DFT results

tetragonal Gd1 N1 Sc2 Zn1 in P4/mmm, tetragonal | DFT-r2SCAN | B0: 99 GPa
cubic Au2 Ga1 Mg1 in Fm-3m, cubic | PET-OMat-S (machine-learned potential) | B0: 81 GPa
InAlB2N4 in I-42m | DFT-PBEsol | B0: 241 GPa
rhombohedral Cu1 Ir2 Li1 O6 in R3, rhombohedral | MACE-MPA-0 (machine-learned potential) | B0: 175 GPa
cubic La3 Lu1 O1 in Pm-3m, cubic | MACE-MPA-0 (machine-learned potential) | B0: 56 GPa
trigonal Al4 As6 B1 Ga1 in P3m1, trigonal | PET-OMAD-S (machine-learned potential) | B0: 73 GPa
orthorhombic O4 Si1 Ti1 in Cmmm, orthorhombic | AM05 | B0: 253 GPa
Sr5Bi2OTe in P4/mmm | SevenNet-0 (machine-learned potential) | B0: 35 GPa
orthorhombic In6 Rh4 Sc3 Zr3 in Amm2, orthorhombic | MACE-MPA-0 (machine-learned potential) | B0: 92 GPa
tetragonal Pd3 Sc2 Si4 Zn1 in P-4m2, tetragonal, in the unit cell of Y2Pd3ZnSi4 | MACE-MPA-0 (machine-learned potential) | B0: 94 GPa
tetragonal Nb7 V1 in P4/mmm, tetragonal | DFT-PBEsol | B0: 182 GPa
rhombohedral B6 Co12 La1 in R-3m, rhombohedral | DFT-PBEsol | B0: 235 GPa
trigonal Cu3 In2 in P-3m1, trigonal | MACE-MPA-0 (machine-learned potential) | B0: 80 GPa
Sn2Te5 in C2/m | PET-MAD-S 1.6 (machine-learned potential) | B0: 15 GPa
ZnAlSbSe in R3m | DFT-PBEsol | B0: 55 GPa
orthorhombic Ba3 Ge2 Si2 in Immm, orthorhombic | DFT-PBEsol | B0: 42 GPa
VAl4 in Im-3m | DFT-PBEsol | B0: 79 GPa
La3V2O7 in I4/mmm | CHGNet 0.3.0 (machine-learned potential) (remark: not the ground state) | B0: 141 GPa
monoclinic Ge1 Pt1 Ta1 in P2_1/m, monoclinic | DFT-r2SCAN | B0: 194 GPa
CsK3S2 in P-4m2 | SevenNet-0 (machine-learned potential) | B0: 16 GPa
triclinic C5H10N10S2 in P-1, triclinic | rVV10 | B0: 10 GPa
hexagonal Al1 C1 Nb2 in P6_3/mmc, hexagonal, in the unit cell of Zr2AlC | DFT-HSE06 | B0: 71 GPa [observed: unstrained Al1 C1 Nb2 (P63/mmc): bulk modulus 208 GPa (powder, synchrotron X-ray diffraction in diamond-anvil cell)]
cubic B1 La1 Rh3 in Pm-3m, cubic | CHGNet 0.3.0 (machine-learned potential) | B0: 154 GPa
MoAg in R-3m | EAM (force field) | B0: 130 GPa
rhombohedral Al3 As4 In4 Sb3 in R3m, rhombohedral | PET-OMAD-S (machine-learned potential) | B0: 51 GPa
monoclinic Ag5 Y1 in C2/m, monoclinic, in the unit cell of ScAg5 | DFT-PBEsol | B0: 137 GPa
tetragonal Cd1 Ni3 in I4/mmm, tetragonal, in the unit cell of Ni3Ga | DFT-r2SCAN | B0: 304 GPa
tetragonal TlInTe2 in I4/mcm, tetragonal | DFT-PBEsol | B0: 27 GPa [observed: bulk modulus 19.4 GPa (tetragonal TlSe-type (B37), powder, high-pressure synchrotron XRD)]
CaSnS3 in Pm-3m, at 12 GPa | SevenNet-0 (machine-learned potential) | B0: 111 GPa
orthorhombic Ge4 Si3 Sn3 in Imm2, orthorhombic | SevenNet-0 (machine-learned potential) | B0: 53 GPa
MnAu5Sb in P4/mmm | MACE-MPA-0 (machine-learned potential) | B0: 87 GPa
ScIr2Al in Fm-3m, on the lattice of ScIr2Cd | PET-MAD-S 1.6 (machine-learned potential) | B0: 138 GPa